Calculated properties

chalcopyrite ZnSnAs2 in I-42d, +2.4% uniaxial strain along [110], other dimensions held by r²SCAN → computed lowest direct band-gap energy E_dir 0.161 eV [experiment: unstrained ZnSnAs2 (I-42d): band gap = 0.7 eV (polycrystal, thermal gap from Arrhenius slope of high-temperature conductivity)]
HgMg2S2Se in R3m by EV93 → computed lowest direct band-gap energy E_dir 1.289 eV
Pb6STe5 in No. 12, +2% (010) biaxial strain by r²SCAN → computed lowest direct band-gap energy E_dir 1.032 eV
Pb5SO8 in P21/c, +1% biaxial strain in the (001) plane by GW (G0W0 from PBE) → computed lowest direct band-gap energy E_dir 3.153 eV